Computed values

Bi2O2Se (space group I4/mmm), -0.8% uniaxial strain along [001] by PBE+D3(BJ) -> volume 18.3 Å³/atom [measured: unstrained Bi2O2Se (I4/mmm): volume = 18.49 Å³/atom (diffraction)]
Li3Ni2SbO6 (space group C2/m) by DFT-LDA -> formation energy -1.75 eV/atom
Ni5Co3Al8 (space group Pmmm) by DFT (PBEsol) -> density of states within about 0.4 eV of the Fermi level 0.506 states/eV per atom, spin polarisation near the Fermi level 0.37 %, largest spin moment on one atom 0.521 μB
SnSi2S6 (space group C2) by MACE-MPA-0+D3(BJ) (machine-learned potential) -> bulk modulus 33 GPa